Computed values

Hf1 O2 in Pca2_1, -2.4% uniaxial strain along [010]
functional: PBEsol
average volume per atom: 10.8 A^3/atom
experimental value: unstrained Hf1 O2 (P21/c): volume 11.53 Å³/atom (diffraction)

P-Cu2WS4, +3% biaxial strain in the (001) plane
functional: PET-OMAD-S+D3(BJ) (machine-learned potential)
average volume per atom: 20.4 A^3/atom

Mn1 Rb1 Te2 in I-4m2, +3% biaxial strain in the (001) plane
functional: PBEsol
average volume per atom: 33.0 A^3/atom

Hf1 Mg2 S6 Zr1 in R3
functional: PET-OMat-S (machine-learned potential)
average volume per atom: 21.2 A^3/atom

Ag2 In1 in Amm2
functional: PBE
average volume per atom: 19.8 A^3/atom

Ag5AuSn2 in Amm2
functional: PBE
average volume per atom: 19.6 A^3/atom

Mo1 N4 Nb2 Zr1 in Cm, +2% biaxial strain in the (100) plane
functional: r2SCAN
average volume per atom: 11.4 A^3/atom

Al1 Cu1 in Pm-3m, at 4 GPa
functional: PBE
average volume per atom: 12.9 A^3/atom
experimental value: Al1 Cu1 (C2/m) at ambient pressure: volume 14.03 Å³/atom (diffraction)

C2 La1 Zn3 in P6/mmm
functional: PBEsol
average volume per atom: 13.3 A^3/atom

Fe3 Mn1 Pd2 Pt2 in P4mm
functional: PBE
average volume per atom: 14.2 A^3/atom

Ba2 Ge1 O4 in I4/mmm
functional: PET-MAD-S 1.6 (machine-learned potential)
average volume per atom: 14.9 A^3/atom

Mn1 O6 Pb2 Ti1 in P4/mmm
functional: PBE
average volume per atom: 12.1 A^3/atom